Experiment gives Mn3GaN (Pm-3m) a volume of 11.85 Å³/atom (diffraction). Mn3GaN in Pm-3m, #221 was studied in DFT-PBE, where its volume equals 10.8 Å³ per atom. In experiments on W0.5Mo0.5S2 (alloy, 2H, P63/mmc), the smallest direct gap is 1.94 eV (80 K, reflectance spectroscopy). Within optB88-vdW, ordered W0.5Mo0.5S2 in R3m, #160 is found to have a calculated smallest direct gap of 1.465 eV. When LuAlO3 (hexagonal) is measured, the static permittivity is 10 (film, accumulation capacitance). Within DFT-PBE, LuAlO3 in R3c, #161 is found to have a static permittivity of 16.3. Within PBE+D3, ordered In0.5Ga0.5S0.5Se0.5 in R3m, #160 is found to have a mean electron mass of 0.13 electron masses. BeHgZn2Te4 in I-42m, #121 was studied in DFT-PBE, where its volume equals 30.3 Å³ per atom. MgSn5O6 in P4mm, #99 (-1.2% biaxial strain in the (001) plane) was studied in MACE-MPA-0+D3(BJ) (machine-learned potential), where its energy relative to the unstrained cell equals 2.428 meV/atom and its mean in-plane stress, positive in tension equals -1.847 GPa. Within DFT (LDA), Cu4SnAs10 in R3m, #160 is found to have an energy of formation of 0.16 eV per atom. Within DFT-PBE, K5NaSe3 in P-62m, #189 (at 6 GPa) is found to have a calculated smallest direct gap of 1.114 eV. Within DFT-PBE, Cd4ZnTe5 in Imm2 is found to have an energy of formation of -0.46 eV per atom. AgInTe2 in R-3m, #166 was studied in DFT (LDA), where its density of states within about 0.2 eV of the Fermi level equals 0.549 states/eV per atom and its mean Fermi velocity equals 6.558 10⁵ m/s. W7Ta in P-4m2, #115 was studied in DFT-r2SCAN (remark: doubtful), where its density of states within about 0.2 eV of the Fermi level equals 0.425 states/eV per atom. Within DFT-PBEsol, Li13Sn5 in P-3m1, #164 (+0.8% uniaxial strain along [1-100]) is found to have a density of states within about 0.4 eV of the Fermi level of 0.187 states/eV per atom, an energy relative to the unstrained cell of 0.228 meV/atom and a uniaxial stress, positive in tension of 0.495 GPa.